First-principles data

ordered Ta$_{0.5}$Nb$_{1.5}$VC$_3$ in C2/m, no. 12; GGA-PBEsol; bulk modulus B$_0$ 318 GPa
Ni$_2$Al$_5$ in R$\bar{3}$m, no. 166; EAM (force field); bulk modulus B$_0$ 117 GPa
SrSc$_2$HfGe$_2$ in I4mm, no. 107; SevenNet-l3i5 (machine-learned potential); bulk modulus B$_0$ 63 GPa
ordered CdTe$_{0.25}$Se$_{0.75}$ in P$\bar{4}$3m, no. 215; GGA-PBE; bulk modulus B$_0$ 43 GPa
ZrGeO$_4$ in Cmmm, no. 65; MACE-MPA-0 (machine-learned potential); bulk modulus B$_0$ 196 GPa; vs observed: ZrGeO4 (I41/a): bulk modulus = 238 GPa (high-pressure angle-dispersive powder X-ray diffraction)
GeSi2C2Sn in P3m1; MACE-MPA-0 (machine-learned potential); bulk modulus B$_0$ 104 GPa
ordered W$_{0.5}$Mo$_{0.5}$Se$_{1.5}$S$_{0.5}$ in P3m1, no. 156; GFN1-xTB (tight binding); bulk modulus B$_0$ 53 GPa
ordered InGa$_{0.5}$Al$_{0.5}$O$_3$ in R3, no. 146; SevenNet-l3i5 (machine-learned potential); bulk modulus B$_0$ 162 GPa
Cu2InAlO4 in P-3m1; GGA-PBEsol (remark: doubtful); bulk modulus B$_0$ 151 GPa
Hf$_6$Al$_2$CN in C2/m, no. 12; PET-OMAD-S (machine-learned potential); bulk modulus B$_0$ 134 GPa
K4ICl3 in Pm-3m; GGA-PBEsol; bulk modulus B$_0$ 16 GPa
In4Sb3As in P-43m; GGA-PBE; bulk modulus B$_0$ 39 GPa
InAlAsBi in Cm, no. 8; GGA-PBE; bulk modulus B$_0$ 43 GPa
In$_3$P$_2$Sb in I$\bar{4}$m2, no. 119; PET-OMAD-S (machine-learned potential); bulk modulus B$_0$ 54 GPa
Ga$_5$AlAs$_5$Sb in P3m1, no. 156; GFN1-xTB (tight binding); bulk modulus B$_0$ 58 GPa
ScTaGe$_4$ in F222, no. 22; MACE-MPA-0 (machine-learned potential); bulk modulus B$_0$ 139 GPa
MoFePt2 in P4/mmm; EAM (force field); bulk modulus B$_0$ 201 GPa
MgMn$_6$Al$_3$As$_3$ in P$\bar{6}$m2, no. 187; PET-OMat-S (machine-learned potential); bulk modulus B$_0$ 106 GPa
Ge3Si5 in Pm; GGA-PBE; bulk modulus B$_0$ 78 GPa
RuNiSi$_2$ in P2$_1$, no. 4; MACE-MPA-0+D3(BJ) (machine-learned potential); bulk modulus B$_0$ 240 GPa
chalcopyrite ZnGeP$_2$; DFT-LDA; bulk modulus B$_0$ 90 GPa; vs observed: bulk modulus = 79 GPa (energy-dispersive x-ray diffraction in a diamond anvil cell)
Ge4Te3S in Pm-3m; GGA-PBEsol; bulk modulus B$_0$ 60 GPa
ordered Zn$_{0.25}$Cd$_{0.75}$S$_{0.25}$Se$_{0.25}$Te$_{0.5}$ in Pmm2, no. 25; Stillinger-Weber (force field); bulk modulus B$_0$ 53 GPa
Y$_4$Sb$_2$S$_3$ in P$\bar{6}$m2, no. 187; r2SCAN meta-GGA (remark: doubtful: differences from other cells or methods may come from unequal k-meshes, smearings or other settings); bulk modulus B$_0$ 65 GPa
zinc-blende GaN in F-43m; GGA-PBEsol; bulk modulus B$_0$ 188 GPa; vs observed: GaN (P63mc): bulk modulus = 210 GPa (isotropic average of measured elastic constants)
Ba$_2$ZrTaO$_6$ in Fm$\bar{3}$m, no. 225; r2SCAN meta-GGA; bulk modulus B$_0$ 177 GPa
RbNaLi2O2 in Pmn21; SevenNet-0 (machine-learned potential); bulk modulus B$_0$ 29 GPa
NbTi3C4 in Pmmm; PET-OMAD-S (machine-learned potential); bulk modulus B$_0$ 249 GPa
Zn$_2$Al$_3$CrS$_8$ in R$\bar{3}$m, no. 166; PET-OMat-S (machine-learned potential); bulk modulus B$_0$ 86 GPa
Ga2AlPAs2 in I-4m2; PET-OMat-S (machine-learned potential); bulk modulus B$_0$ 66 GPa
α-AlF$_3$ in R$\bar{3}$c, no. 167; PET-MAD-S 1.6 (machine-learned potential); bulk modulus B$_0$ 43 GPa; vs observed: bulk modulus = 53.06 GPa (powder, 295 K, diamond-anvil X-ray diffraction)
ScIn$_2$Al$_3$Mg$_3$O$_{12}$ in Cm, no. 8; SevenNet-0 (machine-learned potential); bulk modulus B$_0$ 154 GPa